Simulation summary

## α-germanium(II) telluride
HSE06 results
remark: doubtful
calculated widest gap near the Fermi level: 0.913 eV
calculated gap between filled and empty levels: 0.913 eV
measured: optical gap = 0.5 eV

## MgZn₄S₅ (#160)
PET-OMat-S (machine-learned potential) results
energy of formation: -0.93 eV/atom

## Si3CGe2 (I-4m2), (100) surface, 7.2 Å film
GGA-PBE results
remark: doubtful: it includes the strain energy of another functional's geometry
surface energy: 0.85 J/m2

## In5GaP3As3 (P31m)
GGA-PBE results
energy of formation: -0.24 eV/atom

## ScGa₂AlN₄ (#111), Ga-site Pb, substitution level 1/8
HSE06 results
calculated widest gap near the Fermi level: 1.801 eV
calculated gap between filled and empty levels: 0.479 eV
net spin moment of the cell: 0.988 μB
largest spin moment on one atom: 0.149 μB

## (010) Al₃InP₂Sb₂ surface (#8), 4.2 Å thin film
GGA-PBE results
surface energy: 0.46 J/m2

## (0001) 4H hexagonal metallic silver surface, 7.3 Å thin film
PET-OMAD-S (machine-learned potential) results
surface energy: 1.00 J/m2
measured: Ag (Fm-3m): mean surface energy = 1.1 J/m² (at the melting point)

## (101̄0) WMo₂ surface (#164), 15.4 Å thin film
GGA-PBE results
remark: doubtful: it includes the strain energy of another functional's geometry
surface energy: 3.01 J/m2

## chalcopyrite MgSiP2 (I-42d), neutral P vacancy, 32-atom cell, from the pure elements
GGA-PBE results
defect formation energy: 2.96 eV

## GaAlO₃ (#8)
GGA-PBE results
calculated band gap: 3.30 eV
measured: GaAlO3 (alloy, R-3c): band gap = 6.45 eV (film, XPS energy-loss onset)

## TaNb₂C₃ (#10), neutral H interstitial defect, supercell size: 24 atoms
r²SCAN results
density of states within about 0.4 eV of the Fermi level: 0.293 states/eV per atom

## CaPbB₄C₄ (#97)
GGA-PBEsol results
remark: doubtful: the cell and its end members may not have kept one structure
energy of mixing from CaB2C2 and PbB2C2 in the I4/mcm structure: 24.25 meV/atom